Li7TaO6 [R3] (-1.2% uniaxial strain along [0001]) was studied in AM05, where its energy relative to the unstrained cell equals 0.612 meV/atom and its uniaxial stress, positive in tension equals -1.726 GPa.
Within r²SCAN, KSbSn [R3m, No. 160] is found to have a volume of 37.0 Å³ per atom. Experimentally, KSbSn (P63mc) has a volume of 35.89 Å³/atom (diffraction).
InTe [Fm-3m] (+1.5% shear strain between [001] and [110]) was studied in HSE06, where its density of states within about 0.2 eV of the Fermi level equals 0.458 states/eV per atom, its mean Fermi velocity equals 9.848 10⁵ m/s, its energy relative to the unstrained cell equals 0.320 meV/atom and its shear stress equals 0.180 GPa.
Al2CuNi4Zn [Cmmm, No. 65] was studied in r²SCAN, where its volume equals 11.4 Å³ per atom.